Calculated properties

| Crystal | Symmetry | Case | measured | Method | Remark | Result |
|---|---|---|---|---|---|---|
| SnPb₃O₄ | I4mm, tetragonal | sheet, 2L | - | DFT (LDA) | - | calculated minimum vertical band gap 1.541 eV |
| ordered Cd₀.₂₅Zn₀.₇₅O | P3m1, trigonal | neutral missing Cd atom (VCd), cell size N_atoms = 32 | - | DFT-PBEsol | doubtful: the moment doesn't fit the electron count, so bands are partly filled on this k-mesh | total magnetic moment per cell 1.034 Bohr magnetons; largest local spin magnetic moment μ_spin 0.273 Bohr magnetons |
| ordered WS₁.₅Se₀.₅ | P3m1, trigonal | neutral H interstitial (Hᵢ), 24-atom supercell, referenced to the pure elements | - | PBE+D3(BJ) | - | E_f 1.3 eV |
| Sc3GaAlN5 | Cm | neutral Sc vacancy (site 3 of 3), 30-atom cell | - | DFT-r2SCAN | - | mean radial displacement of the defect's first coordination shell (positive outward) 0.101 Å; maximum atomic displacement in the host lattice 0.199 Å |
| (001)-oriented W₅Mo₂ surface | C2/m, monoclinic | film 15.8 angstroms in thickness | - | optB88-vdW | - | work function φ 3.5 eV |
| TiNbCo₃Al₃ | R3̄m, rhombohedral | Mn replacing Co (MnCo), substituted fraction x = 1/12 | - | DFT-PBEsol | doubtful | total magnetic moment per cell 1.576 Bohr magnetons |
| LiMnAs | P4/nmm, tetragonal | - | ordered moment = 3.72 μB (for Mn, at 1.6 K, by neutron diffraction, on a powder) | DFT-r2SCAN | - | density of states within about 0.4 eV of the Fermi energy 0.031 states/eV per atom; largest local spin magnetic moment μ_spin 3.788 Bohr magnetons |
| (010)-oriented Cs₂HfS₃ surface | P2₁/m, monoclinic | film 7.7 angstroms in thickness | - | DFT-PBEsol | - | E_vac − E_VBM 4.4 eV |
| Sn₂Pt₂SbS₇ | Cm, monoclinic | dopants close together | - | r2SCAN+D3(BJ) | doubtful | pair interaction energy (negative = attractive) 0.669 eV |
| TiCo₃ | - | (111) film, roughly 8 angstroms thick | - | DFT-PBEsol | - | net spin moment 0.7 μB/atom |
| CrN | I4/mmm | C substituting for N, 1 in 16 | - | DFT-PBEsol | - | unit-cell edge length a 2.878 Å; cell length c 4.063 Å; mean dopant–neighbour distance over the 6 closest atoms 1.989 Å; ΔV_atom/V_atom -0.326 % |
| bulk Janus 2H-MoSSe | - | P replacing S (PS), 1-in-8 doping, with +1.5% equibiaxial strain parallel to (0001) | MoSSe (P3m1): optical gap = 1.78 eV (film, 1 layer, 0 K, photoluminescence of the neutral exciton) | optB88-vdW | - | calculated widest DOS gap near the Fermi level E_F 0.268 eV; calculated energy gap between occupied and unoccupied states 0.000 eV |
| MoW₂O₉ | P3̄m1, trigonal | - | - | DFT-r2SCAN | doubtful: it includes the strain energy of another functional's geometry | E_f -2.1 eV per atom |
| W4Se5S3 | Cm | neutral S-on-W antisite (site 4 of 4), 24-atom cell, from the pure elements | - | r2SCAN+D3(BJ) | - | E_f 5.4 eV |
| (110)-oriented half-Heusler titanium cobalt antimonide surface | - | film 8.3 angstroms in thickness | - | DFT-PBE | - | surface energy σ 1.7 J m-2 |
| zinc-blende Si₀.₅Ge₀.₅ | - | - | - | DFT-PBE | - | atomic volume 22 A^3/atom |
| La₄HfZr₃O₁₄ | R3̄m, rhombohedral | F replacing O (FO) (next to 2 Zr), substituted fraction x = 1/28 | - | DFT-PBE | - | total magnetic moment per cell 1 Bohr magnetons; largest local spin magnetic moment μ_spin 0.082 Bohr magnetons |
| Sn₂FeTaO₆ | Fm3̄m, cubic | - | - | DFT-PBEsol | not the ground state | density of states within about 0.4 eV of the Fermi energy 0.186 states/eV per atom; spin polarization near the Fermi level -6.13 %; largest local spin magnetic moment μ_spin 3.947 Bohr magnetons |
| Ba₃N | P3̄1m, trigonal | neutral B interstitial (Bᵢ), cell size N_atoms = 24 | - | r2SCAN+D4 | - | density of states within about 0.4 eV of the Fermi energy 0.825 states/eV per atom |
| GeSb₂Se₄ | R3m, rhombohedral | - | - | rev-vdW-DF2 | doubtful: the gap is so narrow that the bands may be inverted | conduction-band effective mass 0.17 m₀ |
| Hf₄SnGeSi₂O₁₆ | P4̄m2, tetragonal | neutral Sn-on-Hf antisite defect (SnHf) (site 3 of 3), 24-atom supercell, referenced to the pure elements | - | DFT-PBE | doubtful | E_f 6.6 eV |
| 4H-lead(II) iodide | - | sheet, 1L nanosheet | - | PBE+D3(BJ) | - | E_vac − E_VBM 6.3 eV |
| HfSiC₂ | R3m, rhombohedral | neutral missing C atom (VC) (next to 3 Hf and 1 Si), cell size N_atoms = 28 | - | DFT-PBE | - | mean radial displacement of the defect's first coordination shell (positive outward) -0.017 Å; maximum atomic displacement in the host lattice 0.218 Å |
| GeSiO4 | Cmmm | Sb substituting for Ge, 1 in 4 | - | DFT-r2SCAN | - | calculated widest DOS gap near the Fermi level E_F 2.565 eV; calculated energy gap between occupied and unoccupied states 0.000 eV |
| (100)-oriented hafnium orthosilicate surface | P4̄2₁m, tetragonal | film 9.0 angstroms in thickness | - | DFT-HSE06 | - | E_vac − E_VBM 8.6 eV |
| hexagonal ZIS | P6₃mc, hexagonal | sheet, 1L nanosheet | - | r2SCAN+D3(BJ) | - | average nearest-neighbour interatomic distance 2.408 Å; thickness d from the bottommost to the topmost atom 9.455 Å; unit-cell edge length a 3.870 Å |
| SnSi6C7 | R3m | - | - | PBE+D3 | - | calculated widest DOS gap near the Fermi level E_F 0.670 eV; calculated energy gap between occupied and unoccupied states 0.670 eV |
| TiSnS₂Se₂ | P3m1, trigonal | Ta replacing Ti (TaTi), substituted fraction x = 1/4 | - | DFT-PBE | - | calculated energy gap between occupied and unoccupied states 0.000 eV |
| Ta₄Fe₄Bi₃Sb | P4̄3m, cubic | - | - | DFT (LDA) | doubtful: it includes the strain energy of another functional's geometry | energy relative to the composition-weighted average of TaFeSb and TaFeBi in their F4̄3m forms 3.713 meV per atom |
| LaSiGeTaO₈ | I4̄m2, tetragonal | - | - | MACE-MPA-0+D3(BJ) (machine-learned potential) | - | elastic stiffness c44 78.67 GPa; highest Γ-point phonon frequency of the simulation cell 1012 cm⁻¹; energy relative to the composition-weighted average of LaSi₂TaO₈ and LaGe₂TaO₈ in their I4̄m2 forms -11.78 meV per atom; ν_VRH 0.321; longitudinal acoustic velocity (polycrystalline average) 7.037 km s⁻¹; shear sound speed (polycrystalline) 3.610 km s⁻¹ |
| ordered GaSe₀.₅S₀.₅ | P6̄m2, hexagonal | Sb replacing Se (SbSe), substituted fraction x = 1/8 | - | PBE+D3(BJ) | doubtful | total magnetic moment per cell 0.333 Bohr magnetons; largest local spin magnetic moment μ_spin 0.073 Bohr magnetons |
| (100)-oriented Sr₂ScVO₆ surface | I4/m, tetragonal | film 11.1 angstroms in thickness | - | DFT-PBEsol | - | E_vac − E_VBM 6.1 eV |